We ran r2SCAN+rVV10 with independent particles and HSE06's gap on KCuZnS₂ (space group I-4m2, no. 119) and found that its electronic permittivity by independent particles is 5.08, its spread of the onset of absorption between polarisations is 0.28 eV, its limiting solar efficiency of a film 500 nm thick is 8.8 % and its absorption coefficient at 589 nm is 0.00 per μm. We ran r2SCAN on alpha-thorium(IV) silicate and found that its volume is 13.5 Å³/atom. In experiments on ThSiO4 (I41/amd), the volume is 13.39 Å³/atom (diffraction).